C10H8Cl2N2O2 (Cc): theory against experiment

Volume
- calculated, r2SCAN+rVV10: 10.37 Å³/atom
- expt.: 10.69 Å³/atom (93 K, diffraction)